At the rSCAN level, rhombohedral C1 Hf1 Pb1 Sn1 (R3m, No. 160) (at 1 GPa) shows a calculated energy gap of 0.00 eV. At the PBEsol level, monoclinic As3 In5 N2 (C2, No. 5) (-1.5% biaxial strain in the (001) plane) shows a calculated energy gap of 0.00 eV. Experimentally, (In0.25Ga0.75)2O3 (alloy) has a band gap of 4.55 eV (PLD film). According to HSE06@PBE, monoclinic Ga3 In1 O6 (Cm, No. 8) (+2.4% uniaxial strain along [001]) has a calculated energy gap of 3.18 eV. As measured, unstrained Sr2MgMoO6 (I4/m) has a band gap of 2.7 eV (powder, diffuse reflectance). According to r2SCAN+D3(BJ), Sr2MgMoO6 (I4/m) (+2.4% uniaxial strain along [100]) has a calculated energy gap of 2.52 eV. According to PBE, hexagonal Se4 Ta1 W1 (P-6m2, No. 187) (+1.5% biaxial strain in the (0001) plane, other dimensions held) has a calculated energy gap of 0.00 eV. When InGaP2 (phase not stated) at ambient pressure is measured, the band gap is 1.86 eV (lattice-matched to GaAs; varies with ordering). At the PBE level, InGaP2 (P3m1) (at 6 GPa) shows a calculated energy gap of 0.83 eV. According to PBE, RuNi2AgAl4 (R-3m) has a calculated energy gap of 0.00 eV. In the lab, HfTiO4 (orthorhombic, Pbcn) shows an optical gap of 3.42 eV (film, annealed, indirect allowed transition, XPS Hf:Ti 0.38:0.62, optical absorption). According to revPBE, monoclinic hafnium titanate (P2$_1$/c, No. 14) has a calculated energy gap of 2.31 eV. At the HSE06@PBE level, monoclinic Al1 Ga5 N6 (Cm, No. 8) shows a calculated energy gap of 3.29 eV. At the r2SCAN level, trigonal C2 Ge1 Sn1 Ta2 (P3m1, No. 156) (+1% biaxial strain in the (0001) plane, other dimensions held) shows a calculated energy gap of 0.00 eV. At the r2SCAN level, monoclinic Co1 Fe3 Mn3 (Cm, No. 8) (+1% biaxial strain in the (100) plane) (remark: doubtful) shows a calculated energy gap of 0.00 eV. At the PBE0@PBE level, tetragonal Cd1 O2 Pb1 (P4mm, No. 99) (on the lattice of MgPbO2) shows a calculated energy gap of 1.99 eV. At the HSE03 level, tetragonal O4 Ti1 V1 (I-4m2, No. 119) (started as F222) shows a calculated energy gap of 0.00 eV. According to PBE, matlockite-type CaFI (P4/nmm) has a calculated energy gap of 4.16 eV. At the r2SCAN level, CdFeOTe (Cmmm) shows a calculated energy gap of 0.00 eV. According to LDA, tetragonal HZO (P-4m2, No. 115) (+1% biaxial strain in the (110) plane) has a calculated energy gap of 4.12 eV.